Calculated properties

Q: What does GW (G0W0 from PBE) give for orthorhombic Mg3O4Zn [Cmmm, orthorhombic] (-2.4% uniaxial strain along [010], other dimensions held)?
A: The theoretical Eg (direct) is 5.547 eV.

Q: What does HSE06@PBE give for 3R-MoSSe?
A: The theoretical Eg (direct) is 2.209 eV.

Q: What does HSE06 give for monoclinic NbO8ScTaY [P2, monoclinic]?
A: The theoretical Eg (direct) is 5.512 eV.

Q: What does HSE06@PBE give for tetragonal BaCl6Cs2Pb [P4/mmm, tetragonal]?
A: The theoretical Eg (direct) is 3.585 eV.

Task: estimate the GW (G0W0 from PBE) result for trigonal InN3Sc2 [P-3m1, trigonal] (+3% biaxial strain in the (0001) plane, other dimensions held).
Answer: theoretical Eg (direct) 3.260 eV

Q: What does HSE06@PBE give for rhombohedral cesium germanium trichloride [R3m, rhombohedral]?
A: The theoretical Eg (direct) is 1.855 eV.

Q: What does PBEsol give for RuS2 [Pnnm]?
A: The theoretical Eg (direct) is 1.320 eV.
In experiments on RuS2 (Pa-3), the smallest direct gap is 1.85 eV.

Task: estimate the rev-vdW-DF2 result for beta-SnS [Cmcm].
Answer: theoretical Eg (direct) 0.933 eV
When SnS (orthorhombic puckered-layer (Pmcn), Pnma) is measured, the smallest direct gap is 1.28 eV (300 K, polarized reflection/transmission).

Task: estimate the PBE+D3(BJ) result for cubic CsKO [F-43m, cubic] (-0.8% biaxial strain in the (111) plane).
Answer: theoretical Eg (direct) 2.675 eV

Q: What does rVV10 give for hexagonal GST-147 [P-3m1, trigonal] (+2.4% biaxial strain in the (0001) plane) (remark: doubtful: the gap is so narrow that the bands may be crossed or inverted)?
A: The theoretical Eg (direct) is 0.073 eV.

Q: What does PBE give for monoclinic GaInN5Sc3 [Cm, monoclinic]?
A: The theoretical Eg (direct) is 1.454 eV.

Q: What does PBE give for orthorhombic AlAsGaP [Pmm2, orthorhombic]?
A: The theoretical Eg (direct) is 1.433 eV.